DFT results

At the r²SCAN level, lutetium carbodiimide [R-3c, no. 167] shows a shortest C–N distance of 1.22 angstrom and a shortest Lu–N distance of 2.28 angstrom.

According to r2SCAN+rVV10, MnCsS3 [P-1, no. 2] (temperature: 300 K) has a median mean free path of heat-carrying phonons of 6.4 nm, a v_median of heat-carrying phonons of 1.6 km s⁻¹ and a median phonon lifetime (heat-carrying modes) of 3.9 ps.

According to PBEsol on HSE06 bands+SOC, electron carriers in chalcopyrite zinc silicon arsenide [I-42d, no. 122] (remark: The power factor isn't converged with the carriers' mesh of wavevectors) has an a-axis conductivity mass at room temperature of 0.30 m_e and a conductivity effective mass along the c axis at room temperature of 0.57 m_e.

According to r2SCAN+rVV10, tantalum tetratelluride [P4/mcc, no. 124] (remark: has imaginary modes; without LO-TO splitting) has a maximum zone-center phonon frequency (no LO-TO splitting) of 179 cm-1.

According to r2SCAN+SOC, Pd10Mg5Si16 [F-43m, no. 216] (remark: The undoped crystal's own electrons and holes change the coefficient by 10 μV/K or more up to 10²¹ per cm³ at 300 K, up to 10²¹ at 600 K and up to 10²¹ at 900 K, and the second set's often at heavier doping and lower temperature too. Those values, of which some even have their sign reversed, hang on the overlap, and on giving electrons and holes the same relaxation time. HSE06 gives these bands no gap) has a n_i at room temperature of 3.6e+20 cm⁻³, a n_i at 600 K of 5.5e+20 cm⁻³ and a n_i at 900 K of 7.9e+20 cm⁻³.

Experimentally, Ca2InN (Cmcm) has a superconducting temperature of 0.6 K (from the heat capacity's jump, on a polycrystal). According to r²SCAN, Ca2InN [Cmcm] has an electron–phonon coupling constant λ of 0.86, a relative contribution of the three lowest phonon branches to λ of 79 %, a superconducting critical temperature T_c of 2.9 K, a T_c (anisotropic) of 3.9 K, a McMillan superconducting critical temperature of 3.1 K and an Allen-Dynes superconducting critical temperature of 3.3 K.

At the r²SCAN level, SnZrO4 [I41/a, no. 88] (remark: has imaginary modes; without LO-TO splitting) shows a maximum zone-center phonon frequency (no LO-TO splitting) of 725 cm-1.

According to r2SCAN+rVV10, Sn5S6 [C2/m, no. 12] has a linear strain along a (%) per 1% increase in volume of 0.40, a Δb/b (%) per 1% ΔV/V of 0.20 and a percentage change in lattice constant c for a volume change of 1% of 0.34.